Calculated properties

When Os4Ga in I4/m is calculated with optPBE-vdW, the density of electronic states g(E) within roughly 0.4 eV on either side of the Fermi level is 1.022 states/eV per atom.
We ran SCAN+rVV10 on InCu3 in P63/mmc and found that its density of electronic states g(E) within roughly 0.4 eV on either side of the Fermi level is 0.299 states/eV per atom.
When ordered RbIn0.5Ga0.5AsH in P3m1 (superlattice with 1/1 periodicity) is calculated with HSE06, the theoretical Eg is 1.04 eV.
When ordered Hf0.5Zr0.5S0.5Se1.5 in Pm is calculated with r2SCAN+D3(BJ), the E_f is -1.65 eV atom⁻¹.
We ran SOGGA on In2AsP in P4/mmm (1 + 1 superlattice) and found that its density of electronic states g(E) within roughly 0.4 eV on either side of the Fermi level is 0.497 states/eV per atom.
We ran MACE-MPA-0 (machine-learned potential) on ordered V2In0.5Ga0.5C in P-6m2 (superlattice with 1/1 periodicity) and found that its E_f is -0.47 eV atom⁻¹.
We ran MS-B86bl on PtAlIn in P4/nmm (1 + 1 superlattice) and found that its density of electronic states g(E) within roughly 0.4 eV on either side of the Fermi level is 0.379 states/eV per atom.
When AlNiMg2 in P63/mmc is calculated with PBEsol, the density of electronic states g(E) within roughly 0.4 eV on either side of the Fermi level is 0.367 states/eV per atom.
We ran rVV10 on Nb2S in P4/nmm and found that its E_f is -0.71 eV atom⁻¹.
We ran MS-B86bl on Mg2Sn2SbPAs2 in P1 (2 + 2 superlattice) and found that its hole effective mass (harmonic mean over directions) is 0.180 mₑ.
We ran v2-sregTM on CdSSe2 in C2/m and found that its theoretical Eg is 0.00 eV.
We ran LDA on FeB-type TiSi in Pnma and found that its density of electronic states g(E) within roughly 0.4 eV on either side of the Fermi level is 0.421 states/eV per atom.
We ran PET-MAD-S 1.6 (machine-learned potential) on ordered PbSe0.5S0.5 in P4/mmm (superlattice with 3/3 periodicity) and found that its GH is 24.49 GPa, its Hill Young's modulus EH is 63.44 GPa, its Poisson's ratio νH in the Hill approximation is 0.295, its aggregate compressional wave velocity VP is 3.300 km/s, its transverse sound velocity vt of the polycrystalline aggregate is 1.778 km/s and its elastic-constant Debye temperature TD is 194.2 K.
We ran M08-SO on SrCdBiH in P4/nmm and found that its median photon energy of the optical transitions is 5.651 eV.
We ran HSE06 on Ni4Ti in R-3m (remark: doubtful: the cell isn't fully relaxed) and found that its net magnetic moment μ is 0.64 μB per atom.
We ran LDA on Ru3P2 in P-3m1 and found that its atomic volume is 13.3 Å³ per atom.
We ran PET-OMat-S (machine-learned potential) on In2Ru4WTa in R-3m (superlattice with 1/1 periodicity) and found that its B0 is 221 GPa.
We ran HSE06 on SnIn in P-6m2 (superlattice with 3/3 periodicity) and found that its density of electronic states g(E) within roughly 0.4 eV on either side of the Fermi level is 0.482 states/eV per atom.
We ran PET-MAD-S 1.6 (machine-learned potential) on Rh3Zr2Hf in Immm and found that its E_f is -0.92 eV atom⁻¹.
We ran SevenNet-0 (machine-learned potential) on Ti2HfN in Cmc21 and found that its elastic-constant Debye temperature TD is 271.2 K.
When MoAs2 (molybdenum diarsenide) in P63/mmc is calculated with MACE-MPA-0 (machine-learned potential) (remark: doubtful: it relaxed to a cell whose proportions differ from the given one's by over 8%), the E_f is -0.20 eV atom⁻¹.
When GaInZrTa in P4mm is calculated with PBEsol, the theoretical Eg is 0.00 eV.
When Cu2LaCaSi2Ge2 in Amm2 (superlattice with 1/1 periodicity) is calculated with PBEsol, the E_f is -0.55 eV atom⁻¹.
When PbSnCa2AsP in P4mm (superlattice with 1/1 periodicity) is calculated with mBEEF, the theoretical Eg is 0.00 eV.
When Ti4CrWAl4 in P4/m is calculated with r2SCAN, the density of electronic states g(E) within roughly 0.4 eV on either side of the Fermi level is 0.630 states/eV per atom, the spin polarisation in the vicinity of the Fermi level is -18.40 % and the highest spin magnetic moment among all atomic sites is 3.653 Bohr magnetons.
We ran r2SCAN on BiSc2Sb in P3m1 (superlattice with 2/2 periodicity) and found that its atomic volume is 26.6 Å³ per atom.
When InTlNb6 in Pm-3 (superlattice with 1/1 periodicity) is calculated with PBEsol, the atomic volume is 18.3 Å³ per atom.
When a two-dimensional structure of LuOBr (lutetium oxide bromide) (parallel bilayer, Br-on-Lu stacking) is calculated with mBEEF, the electron affinity (EA) is 3.18 eV.
We ran r2SCAN+D3(BJ)-ATM+SOC on A15 W3Si and found that its E_f is -0.05 eV atom⁻¹.
When MnRb2Br2Cl2 in I4/mmm (superlattice with 1/1 periodicity) is calculated with HSE06 (remark: not the ground state), the theoretical Eg is 3.98 eV.
We ran PBEsol+SOC on YLaN2 in P4/mmm (superlattice with 1/1 periodicity) and found that its theoretical Eg is 0.00 eV.
We ran PET-OMat-S (machine-learned potential) on In3Pd2 in P-3m1 and found that its E_f is -0.47 eV atom⁻¹. In the lab, it shows a formation enthalpy of -0.5908 eV/atom (300 K, high-temperature direct drop calorimetry).